Q: What does r2SCAN meta-GGA give for CoGaGe (Pnma)?
A: The enthalpy of formation is -0.10 eV/atom.

Q: What does AM05 give for PtAu3 (R-3m) (remark: doubtful: it includes the strain energy of another functional's geometry)?
A: The enthalpy of formation is 0.02 eV/atom.

Q: What does r2SCAN meta-GGA give for Rb2ZrBr6 (Fm-3m)?
A: The volume is 34.6 Å³ per atom.

In the lab, TaPt3 (Pmmn) shows a volume of 15.39 Å³/atom (diffraction).
Q: What does DFT (PBEsol) give for TaPt3 (P-6m2)?
A: The volume is 15.6 Å³ per atom.

Q: What does RPA@PBEsol give for Cr3N (P6322) (remark: doubtful: it includes the strain energy of another functional's geometry)?
A: The enthalpy of formation is -0.24 eV/atom.

Q: What does mBEEF give for LaPtGe2 (Cmcm)?
A: The calculated Eg is 0.00 eV.

Task: estimate the EAM (force field) result for Pd4CoNi (P4/nmm).
Answer: elastic stiffness coefficient c44 82.41 GPa, ω_max(Γ) of the simulation cell 248.8 cm⁻¹, Poisson's ratio νH in the Hill approximation 0.362, aggregate compressional wave velocity VP 4.837 km/s, polycrystalline shear wave velocity 2.248 km/s and Debye temperature from elastic constants 315.0 K

Task: estimate the HSE03 result for Ti6SnPb (Pm-3) (1/1 SL).
Answer: calculated Eg 0.00 eV

Task: estimate the r2SCAN meta-GGA result for LaSc3As2P2 (Cmm2) (2/2 SL).
Answer: crystallographic density Dx 4.582 g/cm³, average nearest-neighbor distance ⟨dNN⟩ 2.730 angstrom, lattice parameter along the a axis 7.914 angstrom, lattice parameter b 11.20 angstrom, length of lattice vector c 7.938 angstrom and mean separation ⟨d⟩ between arsenic and its 6 closest neighbors 2.828 angstrom

Task: estimate the r2SCAN meta-GGA result for RhAuCd2In2 (P4mm) (3 + 3 superlattice).
Answer: crystallographic density Dx 9.431 g/cm³, average nearest-neighbor distance ⟨dNN⟩ 2.744 angstrom, lattice parameter along the a axis 4.507 angstrom, length of lattice vector c 19.61 angstrom, mean separation ⟨d⟩ between indium and its 10 closest neighbors 3.042 angstrom and mean separation ⟨d⟩ between cadmium and its 10 closest neighbors 3.043 angstrom

Q: What does DFT (PBEsol) give for Ta4WRu (P4/mmm)?
A: The density of states within about 0.4 eV of the Fermi energy is 0.551 states/eV per atom.

Q: What does HSE06 hybrid DFT give for ordered Si0.5Ge0.5S2 (Pc) (2/2 SL)?
A: The enthalpy of formation is -0.53 eV/atom.